1. CdGeN2 in P-6m2: r2SCAN+rVV10 (remark: doubtful) average v_F 3.233 10⁵ m/s
2. Sn5MgO6 in P4mm, +2.25% biaxial strain in the (001) plane, other dimensions held: r2SCAN+D3(BJ) m_h* (harmonic average over directions) 1.467 m_e, strain energy E_s 9.796 meV/atom, ⟨σ_∥⟩ (tension positive) 4.073 GPa
3. ScGaO3 in R3c: PBEsol electron effective mass 0.48 m_e
4. Hg₆S₃SeTe₂ in P3m1: PBEsol density 7.791 g cm⁻³, average nearest-neighbour interatomic distance 2.610 angstrom, unit cell dimension a 4.337 angstrom, unit-cell parameter c 21.38 angstrom, average Hg-site bond length (4 nearest neighbors) 2.666 angstrom
5. InBPSb in R3m: r2SCAN θ_D from elastic constants 360.7 K
6. HfZr₃S₈ in C2/m: PBEsol density of states N(E) averaged over approximately E_F ± 0.4 eV 0.242 states/eV per atom
7. AlB₅N₅Sb in Cm: r2SCAN+rVV10 V/N 13.5 Å3/atom
8. YSc₂InN₄ in P2/m, (001) plane strained biaxially by +2.4%: r2SCAN unit cell dimension a 5.801 angstrom, lattice constant b 3.376 angstrom, unit-cell parameter c 5.685 angstrom, density 5.566 g cm⁻³, average nearest-neighbour interatomic distance 2.320 angstrom, shortest Y–X distance (X in the first shell) 2.397 angstrom
9. Au₂GeO₂ in C2/c: HSE06@PBE calculated bandgap 1.56 eV
10. Ga₂AlB₃N₆ in P3m1: PBE (remark: doubtful: it includes the strain energy of another functional's geometry) formation energy per atom -0.39 eV/atom
11. RuCoPtSi₆ in Imm2, (100) plane strained biaxially by +0.75%: PBE longest Co bond length in the first coordination shell 2.337 angstrom, out-of-plane strain ε_⊥ for the (100) orientation -0.615 %
12. gadolinium orthotantalate in P2/c: PBEsol unit cell dimension a 5.155 angstrom, lattice constant b 5.476 angstrom, unit-cell parameter c 5.336 angstrom, density 8.933 g cm⁻³, average nearest-neighbour interatomic distance 1.986 angstrom, ∠(a, c) of the conventional cell 96.99 degrees [expt.: a = 5.17 Å (on the paper's own axes)]
13. manganese dibromide, two-dimensional crystal: PBE electron affinity 4.45 eV
14. Mo2SSe3, sheet, +3.2% uniaxial strain along a shortest lattice vector: Stillinger-Weber (force field) strain energy E_s 9.286 meV/atom, σ_2D (uniaxial, tensile positive) 2.964 N/m
15. Sc₈P₃I₃ in C2/m, uniaxially strained by -1.5% along [001]: r2SCAN V/N 23.6 Å3/atom
16. FeNi₂Se₄ in Fd-3m: PBEsol density of states N(E) averaged over approximately E_F ± 0.4 eV 0.612 states/eV per atom
17. VWO₅ in Pmn2₁: PBE density of states N(E) averaged over approximately E_F ± 0.4 eV 0.175 states/eV per atom, spin polarization near E_F 56.05 %
18. LaGa2 in P6/mmm, on the lattice of YGa2: PBE calculated bandgap 0.00 eV [expt.: unstrained LaGa2 (P6/mmm): band gap = 0 eV (a metal, no gap)]
19. MgMn₂Se₄ in Fd-3m, non-spin-polarized: WC (remark: doubtful: it includes the strain energy of another functional's geometry) E − E_FM (FM-initialized reference) 691.0 meV per Mn atom
20. titanium orthosilicate in C2: PBE average Ti-site bond length (4 nearest neighbors) 1.815 angstrom
21. Ru2RhAl in P2/m, at 5 GPa: MACE-MPA-0 (machine-learned potential) V/N 13.8 Å3/atom
22. Sn₃Se₂Te in P-3m1, (0001) plane strained biaxially by +1.5%: SevenNet-0 (machine-learned potential) lowest optical phonon frequency at Γ (imaginary shown as negative) -47.38 cm⁻¹
23. HfZr₃O₈ in I-42m: PBE0 calculated direct band gap 6.599 eV
24. MgMnOS in Cm, uniaxially strained by +1.2% along [100]: PBE unit cell dimension a 6.143 angstrom, lattice constant b 3.241 angstrom, unit-cell parameter c 6.211 angstrom, density 3.756 g cm⁻³, average nearest-neighbour interatomic distance 2.228 angstrom, shortest Mn–X distance (X in the first shell) 2.288 angstrom